Simulation summary

formula & space group & case & measured & method & remark & result \\
\hline
Ga3AlAs2Sb2 & Cmm2 & - & - & DFT-PBEsol & - & mean atomic volume 25.6 Å3/atom \\
indium phosphide & Cmc2$_{1}$ & - & InP (F-43m): density = 4.784 g/cm³ & DFT-r2SCAN & - & lattice parameter a 4.170 Å; b-axis lattice constant 7.216 Å; c-axis lattice parameter 6.843 Å; theoretical density 4.703 g/cm3; average nearest-neighbor distance ⟨d$_{NN}$⟩ 2.555 Å; mean In–neighbor distance (4 nearest neighbors) 2.557 Å \\
Ga2O3 & R3m & - & Ga2O3 (α (corundum type), R-3c): density = 6.4762 g/cm³ (297 K, X-ray density) & DFT-r2SCAN & - & theoretical density 6.110 g/cm3; average nearest-neighbor distance ⟨d$_{NN}$⟩ 1.941 Å; lattice parameter a 3.141 Å; c-axis lattice parameter 17.89 Å; minimum Ga–neighbor distance d$_{min}$ 1.814 Å \\
SrCaGe2 & Amm2 & - & - & DFT-r2SCAN & - & theoretical density 4.229 g/cm3; average nearest-neighbor distance ⟨d$_{NN}$⟩ 2.895 Å; mean Sr–neighbor distance (15 nearest neighbors) 3.623 Å; mean Ca–neighbor distance (15 nearest neighbors) 3.609 Å \\
Ag1 In1 Se1 Te1 & I2$_{1}$2$_{1}$2$_{1}$ & - & - & WC & - & mean atomic volume 30.7 Å3/atom \\
Rb2NaAlCl6 & Fm-3m & - & - & DFT-HSE06 & - & mean atomic volume 26.4 Å3/atom \\
Mg1 Rh2 Ta1 & Fm-3m & - & - & CHGNet 0.3.0 (machine-learned potential) & - & mean atomic volume 15.6 Å3/atom \\
Ta3ZrVN5 & P3m1 & on the lattice of Ta3NbVN5 & - & r2SCAN+SOC & - & electronic DOS in a window of about ±0.2 eV centered on the Fermi energy 0.212 states/eV per atom \\
Mo2 Se6 Ti1 & P3m1 & -1.5% (0001) biaxial strain & - & HISS & doubtful & calculated minimum direct band gap 1.428 eV \\
BaSnO3 & R-3c & - & BaSnO3 (cubic perovskite, Pm-3m): electronic permittivity = 4.3 (single crystal, 300 K, spectroscopic ellipsometry), refractive index = 1.92 (single crystal, at 1800 nm) & DFT-r2SCAN & - & direction-averaged optical dielectric constant 4.349; polarization-averaged long-wavelength refractive index 2.085 \\
Al3 Mg1 Ru2 & P4/mmm & - & - & DFT-r2SCAN & - & mean atomic volume 14.7 Å3/atom \\
silica & I4/m & - & SiO2 (P3121): volume = 12.58 Å³/atom (diffraction) & SOGGA & - & mean atomic volume 9.5 Å3/atom \\
ordered MgGe$_{2}$TeS$_{0.5}$Se$_{1.5}$ & Cm & - & - & DFT-HSE06 & - & calculated energy band gap 0.65 eV \\
C$_{3}$H$_{12}$GaN & R3m & - & - & DFT-r2SCAN & - & calculated minimum direct band gap 6.234 eV \\
GaAl2N3 & Cc & - & - & r2SCAN+SOC & - & mean atomic volume 10.7 Å3/atom \\
Rb2KInBr4 & P2/m & -1% uniaxial strain along [001] & - & DFT-PBEsol & - & calculated minimum direct band gap 3.017 eV \\
lutetium arsenate & I4$_{1}$/amd & - & - & DFT-PBEsol & - & G$_{VRH}$ 64.14 GPa; isotropic Young's modulus in the Voigt–Reuss–Hill (VRH) scheme 168.0 GPa; single-crystal elastic constant C11 258.2 GPa; single-crystal elastic constant C12 46.75 GPa; single-crystal elastic constant C13 100.8 GPa; single-crystal elastic constant C33 340.8 GPa \\
Se1 Ti2 & P4/nmm & - & - & HSE12s+SOC & - & calculated energy band gap 0.00 eV \\
ordered GeS$_{0.2}$Te$_{0.8}$ & R3m & - & - & DFT-r2SCAN & doubtful: two programs disagree under PBEsol & mean atomic volume 34.9 Å3/atom \\
Na2YScS4 & P2/m & - & - & optPBE-vdW & - & formation energy -1.99 eV atom⁻¹ \\
Ca1 Mg3 & Fm-3m & - & - & DFT (LDA) & - & electronic DOS in a window of about ±0.2 eV centered on the Fermi energy 0.580 states/eV per atom; mean Fermi velocity ⟨v$_{F}$⟩ 6.069 10⁵ m/s \\
Ni2 Ti1 & Cmcm & +2% uniaxial deformation along [010] & - & SevenNet-0 (machine-learned potential) & - & min. optical phonon freq. at Γ (imag. as negative) 125.5 cm⁻¹ \\
Fe1 H6 Zn2 & Fm-3m & - & - & DFT-PBEsol & - & theoretical density 5.447 g/cm3; average nearest-neighbor distance ⟨d$_{NN}$⟩ 1.682 Å; lattice parameter a 6.170 Å; Zn-site bond length averaged over the 12 nearest neighbours 2.182 Å \\
F1 Ru1 S1 & P3m1 & - & - & rVV10 & - & formation energy -0.94 eV atom⁻¹ \\